Computed values

In experiments on unstrained WS2 (P63/mmc), the volume is 17.68 Å³/atom (diffraction). When WS2 in P63/mmc (under biaxial strain of -3% in the (0001) plane) is calculated with LDA, the volume per atom is 16.3 Å3/atom. We ran PBE on CdMnO2 in R-3m (at 15 GPa) and found that its volume per atom is 11.3 Å3/atom. In experiments on unstrained ZrAl3 (I4/mmm), the volume is 17.28 Å³/atom (diffraction). When D023 ZrAl3 (under biaxial strain of +1% in the (001) plane) is calculated with EAM (force field), the volume per atom is 18.5 Å3/atom. When Li2NiCo3O8 in R3m is calculated with MACE-MPA-0 (machine-learned potential), the volume per atom is 9.5 Å3/atom. When Ba2Hf2N3F3 in P4mm is calculated with PBE, the volume per atom is 17.5 Å3/atom. We ran PBE on CuIrNiAl in R3m and found that its volume per atom is 12.8 Å3/atom. When GeZnO2 in R-3m is calculated with PBEsol, the volume per atom is 11.3 Å3/atom. We ran optB88-vdW on Pt3Zn3Sb2 in Pmm2 (at 4 GPa) and found that its volume per atom is 17.9 Å3/atom. As measured, GeO2 (P3221) has a volume of 13.53 Å³/atom (diffraction). We ran rigid-ion Morse (force field) on alpha-quartz GeO2 in P3221 and found that its volume per atom is 16.6 Å3/atom. When ZrSiO4 (I41/amd) is measured, the volume is 10.90 Å³/atom (diffraction). We ran PBEsol+U on ZrSiO4 in P21/c and found that its volume per atom is 10.0 Å3/atom. When Ga4Te2SeS in P3m1 is calculated with r2SCAN+D3(BJ), the volume per atom is 26.5 Å3/atom. When NaSrMn2F7 in Imma is calculated with PBE+U, the volume per atom is 14.9 Å3/atom. We ran PBE+U on KNiInF6 in Imma and found that its volume per atom is 17.4 Å3/atom. When Ga2AlPAs2 in P3m1 is calculated with PBEsol, the volume per atom is 21.9 Å3/atom. We ran PBEsol on Sr2NbPbO6 in P4/mmm and found that its volume per atom is 14.6 Å3/atom. Measurements on unstrained Ti (P63/mmc) find a volume of 17.64 Å³/atom (diffraction). When Ti in Fm-3m (-1.5% biaxial strain in the (110) plane) is calculated with PET-OMat-S (machine-learned potential), the volume per atom is 17.0 Å3/atom. We ran PET-OMAD-S (machine-learned potential) on LiFe2ZnAs2 in Pmma (-1% biaxial strain in the (001) plane) and found that its volume per atom is 13.6 Å3/atom. In the lab, unstrained YNbO4 (C2/c) shows a volume of 12.36 Å³/atom (diffraction). When YNbO4 in P21 (under biaxial strain of -1% in the (001) plane) is calculated with PBEsol, the volume per atom is 11.6 Å3/atom. When SnWO5 in Cc is calculated with SevenNet-l3i5 (machine-learned potential), the volume per atom is 12.6 Å3/atom. We ran PBE on NbV2Co4B7 in Cmcm and found that its volume per atom is 8.8 Å3/atom. As measured, NaAgO (I-4m2) has a volume of 17.37 Å³/atom (diffraction). When NaAgO in F-43m is calculated with PBE, the volume per atom is 15.4 Å3/atom. We ran PBE+D3(BJ) on TiSnZrSe6 in Cm and found that its volume per atom is 23.7 Å3/atom. As measured, P2O3 (P21/m) has a volume of 16.60 Å³/atom (diffraction). When P2O3 in Fd-3m is calculated with r2SCAN+D3(BJ), the volume per atom is 16.5 Å3/atom. When ordered TiS1.5Se0.5 in P3m1 (under biaxial strain of -0.8% in the (0001) plane) is calculated with PBE+D3(BJ), the volume per atom is 19.0 Å3/atom. Experimentally, TiS2 (P-3m1) has a volume of 19.14 Å³/atom (diffraction). We ran PBE+D3(BJ) on TiS2 in P-3m1 and found that its volume per atom is 17.9 Å3/atom. When TaNbO5 in P2/m is calculated with PET-MAD-S 1.6 (machine-learned potential), the volume per atom is 13.8 Å3/atom. When Cs4ZnHgCl8 in Pm is calculated with vdW-DF-cx, the volume per atom is 33.3 Å3/atom. We ran PET-MAD-S 1.6 (machine-learned potential) on In2YAlN4 in Cm and found that its volume per atom is 14.7 Å3/atom. When ordered W0.5Mo0.5 in Ama2 (under uniaxial strain of +2.4% in the [010] direction) is calculated with r2SCAN, the volume per atom is 16.2 Å3/atom. We ran r2SCAN on In2AlP2Sb in I-4m2 (+0.75% biaxial strain in the (001) plane) and found that its volume per atom is 26.7 Å3/atom. In experiments on NbAs (I41md), the volume is 17.39 Å³/atom (diffraction). We ran PBE on NbAs in I41md and found that its volume per atom is 17.7 Å3/atom. We ran SevenNet-0 (machine-learned potential) on Hf3Nb3Al2C4 in P3m1 and found that its volume per atom is 14.6 Å3/atom.